DFT results

* TiMo2NbO8 (space group Immm): optB88-vdW volume per atom 11 Å^3/atom
* Cs2AlGaS4 (space group C2): MS2 conduction-band effective mass 0.43 m0
* hexagonal VSiC2 (space group #186), -2.25% uniaxial deformation along [1-100], cell otherwise fixed: DFT (r2SCAN) average nearest-neighbor distance 1.885 angstrom, shortest Si–X distance (X in the first shell) 1.854 angstrom, longest Si–neighbour distance in the first coordination sphere 1.913 angstrom
* tetragonal Sr2NbTiO6 (space group #123), ε_[001] = +1%, uniaxial: PET-OMAD-S (machine-learned potential) volume per atom 12 Å^3/atom
* trigonal ordered Ge0.375Si0.625 (space group #156): DFT (LDA) calculated minimum direct band gap 0.563 eV
* coesite (SiO2) (space group C2/c): Vashishta (force field) volume per atom 12 Å^3/atom [experiment: volume = 11.39 Å³/atom (diffraction)]
* hexagonal La2SSe2 (space group #187): GW (G0W0@PBE) calculated electronic band gap 2.0 eV
* monoclinic ordered Mg0.375Cd0.625O (space group #6), in the unit cell of Mg3Zn5O8: DFT-PBE calculated electronic band gap 0.7 eV